DFT results

compound & symmetry & system & experiment & method & remark & result \\
\hline
Y3FeAl3Sn2 & P-62m & - & - & DFT-PBEsol & - & formation energy -0.6 eV per atom \\
Fr$_{2}$KCdF$_{6}$ & I4/m & F-site S (site 1 of 2), on 1 of 18 sublattice sites & - & DFT (r2SCAN) & - & lattice constant a 6.647 Å; lattice constant c 9.535 Å; mean distance from the doped site to its nearest neighbour 2.391 Å; change in volume per atom 2.203 % \\
Rh2O3(II)-type ferric oxide & - & Fe-site Co, on 1 of 16 sublattice sites & - & DFT (r2SCAN) & - & substitution energy 0.6 eV \\
Na$_{2}$CdMnCl$_{6}$ & R3 & neutral Na vacancy (site 1 of 2), 30-atom simulation cell & - & MS0 & - & net spin moment of the cell 14 μB; largest spin moment on one atom 4.531 μB \\
Li$_{8}$N$_{2}$Te & I4$_{1}$md & Te-site As, on 1 of 4 sublattice sites & - & DD-r2SCANH & doubtful & net spin moment of the cell 1 μB \\
chalcopyrite zinc tin arsenide & I$\bar{4}$2d & Sn-site Hf, on 1 of 8 sublattice sites & undoped ZnSnAs2 (I-42d): band gap 0.7 eV (polycrystal, thermal gap from Arrhenius slope of high-temperature conductivity) & PBE0 & - & theoretical widest gap near the Fermi level 1.627 eV; theoretical gap between filled and empty levels 1.627 eV \\
MgAg$_{5}$Ga$_{6}$ & C2/m & neutral Ga vacancy (site 2 of 2), 36-atom supercell, referenced to the pure elements & - & DFT-PBEsol & doubtful & formation energy 0.5 eV \\
VW$_{4}$O$_{12}$ & I4/mmm & neutral interstitial B, 34-atom simulation cell & - & DFT-PBEsol & - & density of states within about 0.4 eV of the Fermi level 0.348 states/eV per atom; spin polarisation near the Fermi level 32.29 %; net spin moment of the cell 5.079 μB; largest spin moment on one atom 2.047 μB \\
ordered Ba$_{0.5}$Sr$_{1.5}$Pt$_{4}$GeSb$_{3}$ & Fmm2 & - & - & DFT (r2SCAN) & - & volume 23 Å³ per atom \\
beta-ditantalum nitride & - & N-site Br (site 1 of 2), on 1 of 9 sublattice sites & - & rev-vdW-DF2 & doubtful: it includes the strain energy of another functional's geometry & substitution energy 9.6 eV \\
Co4Ni3 & Immm & (100) surface, 6.1 Å film & - & DFT-PBEsol & - & net magnetic moment 1.3 μB per atom \\
B$_{3}$NPAs & Cm & - & - & PET-MAD-S 1.6 (machine-learned potential) & - & shear modulus (Hill average) 119.4 GPa; Young's modulus (Hill average) 291.2 GPa; Poisson's ratio (Hill average) 0.219; longitudinal speed of sound in a polycrystal 9.275 km/s; transverse speed of sound in a polycrystal 5.561 km/s; elastic Debye temperature 825.6 K \\
calcium orthostannate & Imma & Sn-site Ga, on 1 of 4 sublattice sites & - & DFT (r2SCAN) & - & substitution energy 2.3 eV \\
TbAg2Si2 & I4/mmm & (100) surface, 4.1 Å film & - & DFT-PBEsol & - & mean distance to the nearest neighbour 2.536 Å; distance between the film's outermost nuclei 2.136 Å; shortest distance between two atoms 2.382 Å \\
Zn$_{6}$S$_{5}$Te & C2 & - & - & DFT (r2SCAN) & - & theoretical widest gap near the Fermi level 2.179 eV; theoretical gap between filled and empty levels 2.179 eV \\
NbCrS$_{5}$ & P2$_{1}$/m & 2D slab, 1 ML & - & rVV10 & - & work function 5.1 eV \\
Ca2Ir4NiP3 & P-4m2 & neutral Ca vacancy, 30-atom cell & - & HSEsol & - & density of states within about 0.4 eV of the Fermi level 0.413 states/eV per atom \\
Cd3Zn3S4Te2 & P3m1 & neutral Te vacancy (site 2 of 2), 36-atom cell & - & hybrid DFT (HSE06) & - & theoretical widest gap near the Fermi level 1.348 eV; theoretical gap between filled and empty levels 1.348 eV \\
La$_{2}$RuNi$_{3}$Si$_{4}$ & P$\bar{4}$m2 & - & - & DFT (r2SCAN) & - & lattice constant a 4.070 Å; lattice constant c 9.884 Å \\
LaYAg$_{2}$ & P4/mmm & - & - & DFT-PBEsol & without LO-TO splitting & highest zone-center phonon frequency 140 cm⁻¹ \\
ordered YPt$_{2}$In$_{0.5}$Al$_{0.5}$ & - & (10$\bar{1}$0)-oriented film, around 8 angstroms thick, outermost platinum swapped out for cobalt & - & MS0 & doubtful & work function 3.4 eV \\
LaIr$_{2}$B$_{2}$C & I4/mmm & - & - & r2SCAN+SOC & - & volume 13 Å³ per atom \\
CuGa5O8 & F-43m & N substituting for O (next to 4 Ga), 1 in 16 & - & hybrid DFT (HSE06) & - & density of states within about 0.4 eV of the Fermi level 0.067 states/eV per atom; spin polarisation near the Fermi level -31.10 %; net spin moment of the cell 1 μB; largest spin moment on one atom 0.772 μB \\
HfS3SeTa & Pm, No. 6 & freestanding sheet, 1-layer-thick film & - & rVV10 & - & cleavage energy 0.4 J/m² \\